crystal  symmetry  case  method  remark  result  lab value
In$_2$STe  R$\bar{3}$m  -  PET-MAD-S 1.6 (machine-learned potential)  -  formation enthalpy -0.46 eV atom⁻¹  -
HfO$_6$Sr$_2$Ti  P4/mmm  on the lattice of Sr2HfZrO6  GGA-PBE  -  mean distance to the closest neighbouring atom 2.208 Å; mean distance d$_{avg}$ of the 6 nearest atoms from the Ti site 2.049 Å  -
AuCuSn$_2$  P$\bar{6}$m2  -  GGA-PBEsol  -  average DOS within approximately ±0.2 eV of the Fermi level 0.338 states/eV per atom  -
MnTe  P6$_3$/mmc  -  GGA-PBE  doubtful: it relaxed to a cell whose proportions differ from the given one's by over 8%  average volume per atom 23.9 Å³/atom  MnTe (Fm-3m): volume = 26.73 Å³/atom (diffraction)
CuI$_2$O$_2$Sr$_2$  I4/mmm  -2.4% uniaxial strain along [110]  PBE+D3(BJ)  -  unit-cell parameter a 3.996 Å; unit-cell parameter c 19.77 Å; mass per unit volume 5.520 g/cc; mean distance to the closest neighbouring atom 2.540 Å; d$_{min}$(I–first shell) 3.288 Å; maximum distance from I to its first-shell neighbors 3.422 Å  unstrained CuI2O2Sr2 (K2NiF4 type, I4/mmm): a = 4.03 Å
α-OSn  P4/nmm  +2% biaxial strain in the (001) plane  r2SCAN+D3(BJ)  -  strain along the (001) plane normal -1.397 %  -
Mo4IrPt2Ag  Pmm2  -  MACE-MPA-0 (machine-learned potential)  -  formation enthalpy -0.09 eV atom⁻¹  -
cubic O$_3$SrTi  -  -3.6% biaxial strain in the (110) plane  GGA-PBE  without LO-TO splitting  highest-frequency Γ mode without LO–TO splitting 600 cm^-1  unstrained O3SrTi (cubic perovskite, Pm-3m): highest zone-centre phonon = 546.1 cm⁻¹ (single crystal, 300 K, FTIR reflectivity)